Calculated properties

Compound & Symmetry & Case & Method & Remark & Result & measured \\
\hline
Ca2SnGeTe4 & P2/m & - & SevenNet-l3i5 (machine-learned potential) & - & volume 32 Å³ per atom & - \\
InAl4N5 & R-3m & at p = 4 GPa & DFT-r2SCAN & - & volume 9 Å³ per atom & - \\
Sc6Cr2InS3 & C2/m & - & MACE-MPA-0 (machine-learned potential) & not the ground state & bulk modulus 61 GPa & - \\
PbZrO3 & P2_1/m & - & DFT (LDA) & doubtful: it includes the strain energy of another functional's geometry & formation energy -2.8 eV per atom & - \\
MgMn2HgTe4 & Pm & - & PET-OMat-S (machine-learned potential) & not the ground state & bulk modulus 36 GPa & - \\
L12 Ni3Al & - & under biaxial strain of +1.6% in the (001) plane & MS0 & - & density of states within about 0.2 eV of the Fermi level 0.382 states/eV per atom; mean Fermi velocity 3.517 10⁵ m/s; spin polarisation near the Fermi level -47.90 %; largest spin moment on one atom 0.409 μB; energy relative to the unstrained cell 5.847 meV/atom; mean in-plane stress, positive in tension 4.494 GPa & unstrained Ni3Al (cubic Cu3Au type (L1_2), Pm-3m): ordered moment 0.075 μB (for Ni, magnetisation) \\
Ni5Sn & C2/m & - & DFT-HSE06 & - & density of states within about 0.2 eV of the Fermi level 0.588 states/eV per atom; shear modulus (Hill average) 62.49 GPa; Young's modulus (Hill average) 168.9 GPa; Poisson's ratio (Hill average) 0.352; longitudinal speed of sound in a polycrystal 5.325 km/s; transverse speed of sound in a polycrystal 2.547 km/s & - \\
Mg3TlN & Pm-3m & - & WC & - & density of states within about 0.2 eV of the Fermi level 0.290 states/eV per atom & - \\
Hf2CoN & Cmcm & - & r²SCAN+rVV10 & - & density of states within about 0.2 eV of the Fermi level 0.609 states/eV per atom & - \\
Zr3Ti3Ge2As & P-62m & - & PET-MAD-S 1.6 (machine-learned potential) & without LO-TO splitting & highest zone-center phonon 286 cm⁻¹ & - \\
CsAuCdSe2 & Cmme & under biaxial strain of +0.75% in the (001) plane & DFT-HSE06 & - & computed smallest direct gap 3.180 eV & - \\
Ti3Nb3Au2 & R32 & - & DFT-HSE06 & - & computed band gap 0.0 eV & - \\
Al7PSb6 & I-4m2 & - & r²SCAN+SOC & - & formation energy -0.3 eV per atom & - \\
SnGe2C & R3m & under biaxial strain of +2% in the (0001) plane & DFT-PBEsol & - & density of states within about 0.2 eV of the Fermi level 0.071 states/eV per atom; energy relative to the unstrained cell 9.619 meV/atom; mean in-plane stress, positive in tension 3.870 GPa & - \\
rhombohedral LaAlO3 & R-3c & under biaxial strain of +1.6% in the (10-10) plane & r²SCAN+D4 & - & computed band gap 4.3 eV & unstrained LaAlO3 (perovskite, R-3c): band gap 5.6 eV \\
Sr4Ti3O10 & I4/mmm & - & TM & - & computed band gap 1.9 eV & Sr4Ti3O10 (I4/mmm): band gap 3.39 eV (film, 49.3 nm, in the basal plane, ellipsometry and reflectivity) \\